Task: estimate the hybrid DFT (HSE06) result for Mo₂B₂O₉ (C2, no. 5).
Answer: theoretical least direct gap 4.63 eV

Q: What does DFT (r2SCAN) give for Fe₃Co₃Ga₂ (Pmmm, no. 47)?
A: The gain of a spin spiral over the lowest collinear order is 0.0 meV per magnetic atom, the share of a twist's cost that competing couplings take away is 20 %, the angle from collinear of the spiral's nearest spins that turn is 0.00 ° and the twist of the spin spiral is 0 ° per nm.

Q: What does hybrid DFT (HSE06) give for LiReO₄ (I4̄3m, no. 217)?
A: The theoretical band gap is 6.00 eV.

Q: What does DFT (PBEsol) give for Ca₃LaNi₂Co₂N₄ (Cmm2, no. 35)?
A: The formation energy is -0.77 eV per atom.

Q: What does DFT (r2SCAN) give for VPd5S (P4/mmm)?
A: The volume is 15.2 Å³ per atom.

Q: What does r2SCAN+U give for ZrTiF₆ (Fm3̄m, no. 225)?
A: The volume is 17.6 Å³ per atom.
Measurements on it find a volume of 17.29 Å³/atom (diffraction).

Q: What does DFT (r2SCAN) give for Fe₂SnGe (P6mm, no. 183)?
A: The volume is 16.6 Å³ per atom.

Task: estimate the r2SCAN+U+rVV10 result for Ni₃SnO₅ (Pm, no. 6).
Answer: theoretical least direct gap 0.73 eV

Task: estimate the DFT (r2SCAN) result for the (310) luzonite Ga₃AlAs₄ surface.
Answer: surface energy 0.94 J/m²

Task: estimate the r2SCAN+U result for MnFeF₆ (C2/c, no. 15).
Answer: largest altermagnetic splitting 0.22 eV and lead of the best altermagnetic order over the best other 1.9 meV per magnetic atom

Task: estimate the r2SCAN+rVV10 result for Ca₅Si₆O₁₇·6H₂O (Cm, no. 8).
Answer: theoretical band gap 5.21 eV

Task: estimate the DFT (r2SCAN) result for Rb₂FeAl₃ (P4/nmm, no. 129).
Answer: theoretical band gap 0.00 eV